Calculated properties

DFT (PBE) predicts that layered perovskite distrontium ruthenate has an a of 3.882 Å, a unit-cell edge length c of 12.92 Å, a crystal density of 5.805 g/cc, a mean nearest-neighbour (NN) spacing of 2.132 Å, a minimum distance from Sr to its nearest neighbors of 2.453 Å and a distance from strontium to the furthest atom in its first coordination sphere of 2.751 Å. Measurements on it find a = 3.869, c = 12.764 Å (K2NiF4 type) and a density of 5.911 g/cm³ (K2NiF4 type).
DFT (PBE) predicts that InAgOSe (space group I2_12_12_1) (remark: doubtful) has a density of electronic states g(E) within roughly 0.2 eV on either side of the Fermi level of 0.047 states/eV per atom.
PET-OMat-S (machine-learned potential) predicts that hexagonal gallium(III) nitride (uniaxially strained by +2% along [1-100]) (remark: without LO-TO splitting) has a highest-frequency Γ mode without LO–TO splitting of 663 cm⁻¹. When unstrained GaN (P63mc) is measured, the highest zone-centre phonon is 692 cm⁻¹ (300 K, inelastic x-ray scattering).
DFT-LDA predicts that stishovite (silicon dioxide) has a V/N of 7.6 Å³/atom. Experimentally, SiO2 (P42/mnm) has a volume of 7.77 Å³/atom (300 K, diffraction).
DFT (PBEsol) predicts that NiMnCoFe (space group Pmmm) (remark: not the ground state) has a crystal density of 9.138 g/cc, a mean nearest-neighbour (NN) spacing of 2.443 Å, an a of 3.454 Å, a lattice parameter b of 3.457 Å, a unit-cell edge length c of 3.476 Å and a mean distance d_avg of the 12 nearest atoms from the Mn site of 2.448 Å.
DFT (PBE) gives Mo2Ti2C3Si (space group P6_3/mmc) ((0001) biaxial strain, ε = -1.6%) an a of 3.026 Å, a unit-cell edge length c of 23.11 Å, a crystal density of 6.378 g/cc, a mean nearest-neighbour (NN) spacing of 2.187 Å, a minimum distance from Ti to its nearest neighbors of 2.072 Å and a distance from titanium to the furthest atom in its first coordination sphere of 2.072 Å.
PET-OMat-S (machine-learned potential) predicts that ordered BaZr0.5Ti0.5O3 (space group Pmm2) (shear strain of +2.25% between the [001] and [100] directions) (remark: doubtful: the cells may differ in a second way, such as a distortion that only some of them made, so their differences needn't come from the stated change) has an elastic strain energy of -4.226 meV per atom and a τ_shear of 1.339 GPa.
PBEsol0 predicts that InAsO4 (space group Cmmm) has a calculated energy gap of 2.59 eV.